How well do first-principles methods describe C10H12S4 (P-1)?

Volume
- calculated, r²SCAN+rVV10: 10.39 Å³/atom
- expt.: 11.24 Å³/atom (293 K, diffraction)
- expt.: 11.13 Å³/atom (120 K, diffraction)